First-principles data

| crystal | space group | system | functional | remark | top zone-centre optical mode [cm^-1] | measured |
|---|---|---|---|---|---|---|
| cubic MgO2 | - | under biaxial strain of -1% in the (001) plane | r2SCAN | without LO-TO splitting | 917 | - |
| In2Te2BrI | Cm, #8 | - | rVV10 | without LO-TO splitting | 205 | - |
| VGeBi | I4mm, #107 | - | HSE06 | without LO-TO splitting | 250 | - |
| C54 RuAl2 | - | under biaxial strain of -1% in the (100) plane | rev-vdW-DF2 | without LO-TO splitting | 466 | - |
| SnO | Pmn2_1, #31 | - | r2SCAN+rVV10 | without LO-TO splitting | 527 | - |
| NiTi | P21/m | -1% uniaxial strain along [100] | HSE06 | without LO-TO splitting | 262 | - |
| PdNiBi | P-62m, #189 | - | HSE06 | without LO-TO splitting | 238 | - |
| Sn3Si2 | I4_1/amd, #141 | - | PBEsol | without LO-TO splitting | 371 | - |
| KCoO2 | P4/nmm, #129 | under biaxial strain of -2% in the (001) plane | PET-OMat-S (machine-learned potential) | not the ground state; without LO-TO splitting | 734 | - |
| L12 FePt3 | Pm-3m, #221 | under biaxial strain of -1.6% in the (001) plane | HSE06 | not the ground state; without LO-TO splitting | 200 | - |
| B3PAsSb | P3m1 | - | PBEsol | without LO-TO splitting | 775 | - |
| PbSnTe2 | R3m, #160 | -1.2% strain applied along the [1-100] axis | LDA | without LO-TO splitting | 141 | unstrained Pb0.5Sn0.5Te (alloy, cubic rocksalt, Fm-3m): highest zone-centre phonon 29.04 cm⁻¹ (5 K, inelastic neutron scattering) |
| InGa4Sb5 | R3m, #160 | under 1.5 GPa pressure | PET-OMAD-S (machine-learned potential) | without LO-TO splitting | 221 | - |
| In3Ga2AlP6 | C222, #21 | - | PBEsol | without LO-TO splitting | 415 | - |
| TiSi | P4/mmm, #123 | - | r2SCAN | without LO-TO splitting | 367 | - |
| Ir2Cu2Ni | C2/m, #12 | - | HSE06 | without LO-TO splitting | 244 | - |